GeS [R3m], (11-20) surface, 5.6 Å film by GGA-PBEsol → mean distance to the nearest neighbour 2.346 Å, distance between the film's outermost nuclei 3.563 Å, shortest distance between two atoms 2.222 Å
half-Heusler TiPtGe [F-43m], (110) surface, 4.2 Å film by GGA-PBE → ionization energy 4.28 eV
ThTe2I2 [C2/m], sheet, 1 layer by PET-MAD-S 1.6+D3(BJ) (machine-learned potential) → cleavage energy 0.22 J/m2
CdZnAs4 [F222], Ge substituting for As, 1 in 16 by r²SCAN → substitution energy 1.28 eV
cubic perovskite caesium cadmium bromide [Pm-3m] by GGA-PBEsol (remark: doubtful) → hole mass (harmonic mean over directions) 0.462 m_e
α-lithium metaaluminate by mBJ → theoretical widest gap near the Fermi level 8.078 eV, theoretical gap between filled and empty levels 8.078 eV
NbMoN2 [P-6m2] by revPBE → density of states within about 0.4 eV of the Fermi level 0.403 states/eV per atom
HfWO4 [I-4m2], (100) surface, 6.0 Å film by vdW-DF-cx (remark: doubtful: it includes the strain energy of another functional's geometry) → surface energy 1.49 J/m2
TaNbN2 [Imm2], (010)-oriented surface, 8.6 Å film by PET-OMat-S (machine-learned potential) → surface energy 2.87 J/m2
ZrSeTe, substitutional Y impurity at the Zr site (Y_Zr) in a sheet, 8.33% Y by GGA-PBEsol → work function 5.12 eV
Ge2BiSbSe5 [Cm] by r²SCAN → theoretical band gap 0.25 eV
Sb4Se5S [Pmn21] by HSE06@PBE → theoretical band gap 1.24 eV
CrNiSe2 [P-3m1], S substituting for Se, 1 in 18 by GGA-PBEsol → density of states within about 0.4 eV of the Fermi level 0.616 states/eV per atom, spin polarisation near the Fermi level 39.50 %, net spin moment of the cell 21.03 μB, largest spin moment on one atom 2.626 μB
Ti4Co4Sb3As [P-43m] by GGA-PBE → bulk modulus 145 GPa
MnSnO3 (manganese metastannate) [R32] by GGA-PBEsol (remark: not the ground state) → volume 11.9 Å³/atom; vs expt.: MnSnO3 (R-3): volume = 12.02 Å³/atom (diffraction)
AgIn, (100)-oriented slab, about 7 Å thick (on the ordered crystal's own axes), with Sn for the outermost In by GGA-PBE → density of states within about 0.2 eV of the Fermi level 0.578 states/eV per atom